First-principles data

* rhombohedral GaGe₈As (space group #160), temperature: 300: HSE c-axis lattice thermal conductivity at 300 K from the Boltzmann transport equation with HSE06 37.08 W/m-K
* cubic ZnS, temperature: 300: HSE c-axis lattice thermal conductivity at 300 K from the Boltzmann transport equation with HSE06 35.37 W/m-K, increase in lattice thermal conductivity on isotopic purification at 300 K (HSE06) 11.5 % [experimental value: thermal conductivity = 27 W/(m K) (cubic, single crystal, undoped)]
* monoclinic CuB₃SeS₃ (space group #12), temperature: 300: HSE c-axis lattice thermal conductivity at 300 K from the Boltzmann transport equation with HSE06 3.40 W/m-K
* delafossite LaCuO₂ (space group #166), temperature: 300: HSE c-axis lattice thermal conductivity at 300 K from the Boltzmann transport equation with HSE06 25.02 W/m-K
* chalcopyrite BeCN₂, temperature: 300, grain: 20: HSE c-axis lattice thermal conductivity at 300 K from the Boltzmann transport equation with HSE06 525.64 W/m-K
* monoclinic MoGeAs (space group #8), temperature: 300: HSE c-axis lattice thermal conductivity at 300 K from the Boltzmann transport equation with HSE06 20.00 W/m-K, increase in lattice thermal conductivity on isotopic purification at 300 K (HSE06) 11.2 %
* Te2O5 (space group P21212), temperature: 300: HSE c-axis lattice thermal conductivity at 300 K from the Boltzmann transport equation with HSE06 5.40 W/m-K
* rhombohedral IrBO₃ (space group #167), temperature: 300: HSE c-axis lattice thermal conductivity at 300 K from the Boltzmann transport equation with HSE06 77.65 W/m-K
* cassiterite (SnO₂), temperature: 300: HSE c-axis lattice thermal conductivity at 300 K from the Boltzmann transport equation with HSE06 61.13 W/m-K [experimental value: thermal conductivity = 51.4 W/(m K) (tetragonal, single crystal, along c, 298 K, laser flash)]
* cadmium telluride CdTe, temperature: 300: HSE c-axis lattice thermal conductivity at 300 K from the Boltzmann transport equation with HSE06 6.83 W/m-K [experimental value: thermal conductivity = 7.5 W/(m K) (300 K)]
* RaPbF6 (space group R-3), temperature: 300: HSE c-axis lattice thermal conductivity at 300 K from the Boltzmann transport equation with HSE06 1.09 W/m-K
* cubic cadmium rhodium sulfide CdRh₂S₄ (space group #227), temperature: 300, grain: 50: HSE c-axis lattice thermal conductivity at 300 K from the Boltzmann transport equation with HSE06 21.20 W/m-K, HSE06 lattice thermal conductivity for 50 nm grains normalized to the bulk value at 300 K 31 %
* triclinic beryllium arsenide Be₃As₂ (space group #2), temperature: 300: HSE c-axis lattice thermal conductivity at 300 K from the Boltzmann transport equation with HSE06 5.57 W/m-K
* trigonal Mo₂SiSe₄S₂ (space group #164), temperature: 300: HSE06+D3 c-axis lattice thermal conductivity at 300 K from the Boltzmann transport equation with HSE06 1.60 W/m-K
* BaRh2SnO6 (space group Cmcm), temperature: 300: HSE c-axis lattice thermal conductivity at 300 K from the Boltzmann transport equation with HSE06 3.33 W/m-K
* CaSiTeO6 (space group P312), temperature: 300: HSE c-axis lattice thermal conductivity at 300 K from the Boltzmann transport equation with HSE06 5.85 W/m-K
* alpha-BiB₃O₆, temperature: 300: HSE c-axis lattice thermal conductivity at 300 K from the Boltzmann transport equation with HSE06 2.95 W/m-K
* rhombohedral Au₃SbS₃ (space group #161), temperature: 300: HSE c-axis lattice thermal conductivity at 300 K from the Boltzmann transport equation with HSE06 1.54 W/m-K
* Be2VBO6 (space group C2), temperature: 300, grain: 20: HSE c-axis lattice thermal conductivity at 300 K from the Boltzmann transport equation with HSE06 18.90 W/m-K
* orthorhombic ZnGa₂GeN₄ (space group #31), temperature: 300: HSE c-axis lattice thermal conductivity at 300 K from the Boltzmann transport equation with HSE06 96.50 W/m-K
* monoclinic BaSrScGaO₅ (space group #9), temperature: 300: HSE c-axis lattice thermal conductivity at 300 K from the Boltzmann transport equation with HSE06 2.70 W/m-K
* monoclinic tantalum oxide Ta₂O₅ (space group #15), temperature: 300: HSE c-axis lattice thermal conductivity at 300 K from the Boltzmann transport equation with HSE06 3.00 W/m-K [experimental value: Ta2O5 (phase not stated): thermal conductivity = 0.2 W/(m K) (thin film coating, photothermal displacement)]
* Li2Cu4TaVS8 (space group P-42m), temperature: 300: HSE c-axis lattice thermal conductivity at 300 K from the Boltzmann transport equation with HSE06 1.69 W/m-K
* Bi3ZnGe3As5O24 (space group P3), temperature: 300: HSE c-axis lattice thermal conductivity at 300 K from the Boltzmann transport equation with HSE06 2.18 W/m-K